Calculated properties

| formula | symmetry | system | theory | remark | result | lab value |
|---|---|---|---|---|---|---|
| AlHfN2F | P-6m2 | (11-20) surface, 6.6 Å film | optB88-vdW | - | electron affinity 4.47 eV | - |
| ZnPS3 | No. 12 | - | r²SCAN+D3(BJ) | - | hole mass (harmonic mean over directions) 0.663 m_e | - |
| (110)-oriented HfTiRuCu surface | No. 99 | 6.6 Å thin film | GGA-PBE | doubtful: it includes the strain energy of another functional's geometry | surface energy 1.98 J/m2 | - |
| ZrO2 | No. 137 | neutral missing Zr atom, O-rich limit, 24-atom supercell | r²SCAN | doubtful | formation energy 5.51 eV | - |
| Si3Ge | No. 9 | - | revPBE | - | calculated band gap 0.00 eV | - |
| Ir | - | - | r²SCAN+rVV10 | - | density of states within about 0.4 eV of the Fermi level 0.910 states/eV per atom; Drude plasma energy (mean over directions) 10.72 eV; resistivity times mean free path, ρλ (mean over directions) 3.747 10⁻¹⁶ Ω m² | Ir (Fm-3m): product of resistivity and mean free path = 3.8 10⁻¹⁶ Ω m² (film, 295 K, by Fuchs' model, Fuchs-Sondheimer fit of resistivity against thickness) |
| Ge7Si | P3m1 | P substituting for Si, 1 in 4 | HSEsol | doubtful | net spin moment of the cell 0.000 μB; largest spin moment on one atom 0.000 μB | - |
| Cs2PtBr6 | - | thin film exposing the (110) face, with a thickness of about 8 Å | HSE | - | ionization potential 7.23 eV | - |
| Al2GaP2As | P3m1 | (11-20) surface, 3.9 Å film | HSE06@PBE | - | calculated smallest direct gap 2.961 eV | - |
| CsCNS | Pnma | - | r²SCAN | - | calculated widest gap near the Fermi level 4.664 eV; calculated gap between filled and empty levels 4.664 eV | - |
| silver subfluoride (Ag2F) | P-3m1 | H substituting for F, 25% H | r²SCAN | doubtful | density of states within about 0.4 eV of the Fermi level 0.135 states/eV per atom | - |
| (100)-oriented TaPO5 surface | No. 129 | 6.5 Å thin film | vdW-DF-cx | doubtful: it includes the strain energy of another functional's geometry | surface energy 1.38 J/m2 | - |